DFT results

| Formula | Symmetry | Functional | Remark | Result | measured |
|---|---|---|---|---|---|
| calcium silver vanadium oxide (CaAgVO4) | Pnma | HSE | - | computed direct gap Eg^dir 3.94 eV; bandgap calculated with spin–orbit coupling (SOC) 3.72 eV | - |
| copper cadmium oxide (Cu2CdO4) | I41/a | r²SCAN | - | formation energy per atom -0.87 eV per atom | - |
| titanium niobium tungsten carbide (Ti2NbWC4) | P2/m | r2SCAN with the coupling to phonons | - | r2SCAN Sommerfeld coefficient 12.40 mJ/(mol K²) | - |
| W-Be compound WBe2 | P63/mmc | r²SCAN | - | formation energy per atom -0.32 eV per atom | - |
| bixbyite Ga2O3 | - | r²SCAN | - | net magnetic moment μ 0.00 Bohr magnetons per atom | - |
| thulium nickel tantalum oxide (Tm3Ni2TaO9) | P21/c | r2SCAN+U | 4f moments left out | net magnetic moment μ 0.00 Bohr magnetons per atom | - |
| Sn2GeTe3 | Pnma | r²SCAN | - | density ρ 5.91 g/cm^3; formation energy ΔEcp relative to the most competing phases 31 meV per atom; cohesive energy (E_coh) 3.04 eV per atom | - |
| PdF2-type ZnF2 | - | r²SCAN | - | density ρ 5.44 g/cm^3; formation energy ΔEcp relative to the most competing phases 33 meV per atom; cohesive energy (E_coh) 3.63 eV per atom | ZnF2 (P42/mnm): cohesive energy = 244.8 kcal/mol, or 3.539 eV per atom; ZnF2 (tetragonal, P42/mnm): density = 4.9 g/cm³ |
| LiVO3 | R-3 | at 0 K, the Pockels tensor | - | largest component of the clamped Pockels tensor 0.00 pm/V; maximum clamped electro-optic figure of merit n³r/ε (ε along the field) 0.00 pm/V; highest clamped EO figure of merit n³r 0.00 pm/V | - |
| barium indium phosphide (BaIn2P2) | P63/mmc | r2SCAN+rVV10 | - | mean atomic volume 27.7 Å3/atom | BaIn2P2 (P21/m): volume = 26.92 Å³/atom (90 K, diffraction) |
| platinum telluride (PtTe) | P63mc | phonons alone in PBEsol, at 300 K | - | electronic mean free path ℓ at room temperature 6.2 nm | - |
| barium iridium beryllium boride (BaIr2BeB) | I4mm | Meep, on r2SCAN | - | WGP extinction ratio at 248 nm 26.0 dB; wire-grid polarizer transmittance at 248 nm 45 % | - |